First-principles data

1. WSSe (No. 187), -3% biaxial strain in the (0001) plane, other dimensions held: LDA+SOC hole mass (harmonic mean over directions) 0.591 m_e
2. NiFe (No. 166), +1% uniaxial strain along [11-20]: MEAM (force field) volume 11.5 Å³ per atom; vs observed: unstrained NiFe (P4/mmm): volume = 11.49 Å³/atom (diffraction)
3. In₄Ga₂P₃Sb₃ (No. 8), -0.8% biaxial strain in the (001) plane: DFT-PBEsol lattice constant a 13.97 Å, lattice constant b 4.244 Å, lattice constant c 12.23 Å, density 5.333 g/cm³, mean distance to the nearest neighbour 2.523 Å, shortest distance from Ga to its first shell of neighbours 2.380 Å
4. Cu4CoPtNi2 (P4mm): DFT-PBE volume 12.0 Å³ per atom
5. TaMo (No. 65), +0.75% biaxial strain in the (100) plane: DFT-PBE lowest optical phonon at the zone centre (negative if imaginary) 164.7 cm⁻¹
6. Li₄PH (No. 88): PBE+D3 volume 13.6 Å³ per atom
7. Ru2RhNiAl4 (R-3m): DFT (LDA) density of states within about 0.2 eV of the Fermi level 0.181 states/eV per atom
8. BaZrSi2O7 (Imma): SevenNet-l3i5+D3(BJ) (machine-learned potential) (remark: without LO-TO splitting) highest zone-center phonon 913 cm⁻¹
9. In₂PSb (No. 156), -2.4% biaxial strain in the (10-10) plane: SevenNet-0 (machine-learned potential) volume 30.8 Å³ per atom
10. ScAlN₂ (No. 12): DFT-PBEsol shortest distance from N to its first shell of neighbours 2.052 Å, longest distance from N to its first shell of neighbours 2.246 Å
11. TaNbC₂ (No. 166), -0.5% biaxial strain in the (0001) plane: DFT-PBE density of states within about 0.2 eV of the Fermi level 0.324 states/eV per atom, mean Fermi velocity 7.705 10⁵ m/s
12. InGaPAs (No. 160): PET-OMat-S (machine-learned potential) elastic constant C44 30.06 GPa
13. magnesium tin nitride (No. 156), +1.6% biaxial strain in the (11-20) plane: WC volume 14.8 Å³ per atom
14. Pb6O (P-31c): DFT-PBE density of states within about 0.4 eV of the Fermi level 0.471 states/eV per atom
15. LaScAl2O6 (P4/mmm), at 15 GPa: GW (G₀W₀@PBE) calculated smallest direct gap 4.480 eV
16. Sn3Ge3N8 (P-6): PET-OMAD-S+D3(BJ) (machine-learned potential) lowest optical phonon at the zone centre (negative if imaginary) -132.3 cm⁻¹
17. VNBr (No. 164), on the lattice of TaNBr: PBE+D3(BJ) magnetic moment 0.32 μB per atom
18. Ruddlesden-Popper strontium orthotitanate (No. 139), +1.5% biaxial strain in the (100) plane: B3LYP calculated band gap 3.77 eV; vs observed: unstrained Sr2TiO4 (I4/mmm): band gap = 3.5 eV (powder, UV-Vis against BaSO4)
19. Sn₂Ge₂Se₃Te (No. 123), at 1 GPa: DFT-PBEsol volume 24.8 Å³ per atom
20. BiIn₂GaSe₆ (No. 146), +5.4% shear strain between [11-20] and [0001]: PBE0@PBE calculated smallest direct gap 2.088 eV
21. In₄Se₃S (No. 156), +1% uniaxial strain along [1-100]: PBE+D3(BJ) volume 28.4 Å³ per atom
22. Li₈PtO₆ (No. 148), at 2.5 GPa: DFT-r2SCAN lattice constant a 5.371 Å, lattice constant c 14.80 Å, density 4.670 g/cm³, mean distance to the nearest neighbour 1.895 Å; vs observed: Li8PtO6 (R-3) at ambient pressure: a = 5.415, c = 15.014 Å (X-ray diffraction)
23. ZrCo₆Si₂Ge₄ (No. 187): optB88-vdW formation energy -0.37 eV per atom
24. Ti2HfMoSi4 (Pmm2), at 4 GPa: DFT-PBE longest distance from Si to its first shell of neighbours 3.004 Å, change in volume -3.607 %
25. CaVAsO₆ (No. 8): PET-OMat-S (machine-learned potential) volume 15.4 Å³ per atom
26. In₂AlP₃ (No. 156), +0.8% uniaxial strain along [0001]: DFT-HSE06 calculated band gap 1.84 eV
27. LuInO3 (R-3c): DFT-PBEsol (remark: doubtful: it includes the strain energy of another functional's geometry) formation energy -2.47 eV per atom
28. rocksalt vanadium carbide: optB86b-vdW volume 8.9 Å³ per atom; vs observed: volume = 9.14 Å³/atom (diffraction)
29. 4H-germanium carbide: DFT-PBEsol volume 11.9 Å³ per atom
30. SbBP2 (P-4m2): PET-OMat-S (machine-learned potential) volume 18.3 Å³ per atom
31. MgZnSe₂ (No. 115), +1% biaxial strain in the (100) plane: DFT-PBE volume 25.5 Å³ per atom
32. Au₄In₇Sb (No. 38): PET-OMAD-S (machine-learned potential) volume 23.6 Å³ per atom